Formula	Symmetry	observed	Theory	Remark	Result
CaNi2Ge2	I4/mmm	-	r2SCAN	-	reflectance at 633 nm 44 %; visible light transmission (VLT) at 10 nm film thickness 45 %; reflectivity difference ΔR between polarisations at λ = 633 nm 8 points
intermetallic Ba3TbHg3Tl	P4mm, no. 99	-	a learned potential, quasi-harmonic to first order, on a structure that the potential relaxed and DFT didn't	-	coefficient of linear thermal expansion parallel to c at 300 K (machine learning force field) 16.6 ×10⁻⁶ K⁻¹
intermetallic Ir2FeAl	Fm-3m, no. 225	-	r2SCAN	-	formation energy -0.61 eV/atom
AlGeP	Imm2, no. 44	-	HSE06	-	atomic volume 21.4 Å³ per atom
cubic perovskite strontium zirconate	-	-	r2SCAN+rVV10	-	net magnetization 0.00 μB/atom
Li10B8C	P-6m2	-	r2SCAN	-	net magnetization 0.00 μB/atom
CaBN	C2/m, no. 12	-	r2SCAN	-	theoretical energy band gap 0.00 eV
Rb2AuICl6	Cmmm, no. 65	-	r2SCAN+rVV10	without LO-TO splitting	top zone-centre optical mode 361 cm-1
beta-tin tungstate	-	highest zone-centre phonon 955.8 cm⁻¹ (Raman and infrared spectroscopy)	r2SCAN+rVV10	without LO-TO splitting	top zone-centre optical mode 970 cm-1
intermetallic CaRh2Be2	I4/mmm, no. 139	-	r2SCAN	-	density 5.90 g/cc; E_coh per atom 4.49 eV/atom; electronic DOS g(E_F) 0.383 per eV per atom
BaZr(PO4)2	P-3m1	-	r2SCAN+rVV10	-	net magnetization 0.00 μB/atom
Ca2AgReO6	P21/c	-	r2SCAN	-	density 6.09 g/cc; E_coh per atom 5.38 eV/atom
Ce2N2S	P-3m1	-	r2SCAN	-	elastic shear modulus 62.4 GPa; modulus of elasticity 160 GPa
calcium zinc phosphide CaZn2P2	P-3m1, no. 164	-	HSE06	-	theoretical minimum direct band gap 1.94 eV
cesium lanthanum niobium oxide CsLaNb2O7	P4/mmm, no. 123	-	r2SCAN	-	electron effective mass 0.57 m₀
zinc-blende ZnS	-	volume 19.78 Å³/atom (diffraction)	PBEsol, at 300 K with vibrations	-	PBEsol volume at 300 K including vibrational effects 19.38 Å³ per atom